Hf5Sn2N3 [No. 166] by r2SCAN → bulk modulus 179 GPa
Fe5Ni6Ge [No. 123] by r2SCAN → theoretical band gap 0.0 eV
Dy2Sn2O7 [Fd-3m], pH: 7 by a Pourbaix diagram (r²SCAN, with tabulated energies of ions and oxides) → driving force to decompose in water at pH 7 and 1.23 V 0.02 eV per atom, share of its atoms other than O and H that dissolve or leave as gas at pH 7 and 1.23 V 50 %, volume of the solids with oxygen that it turns into at pH 7 and 1.23 V, over its own 0.5
Pt8Te [No. 139] by r2SCAN → volume 16 Å³/atom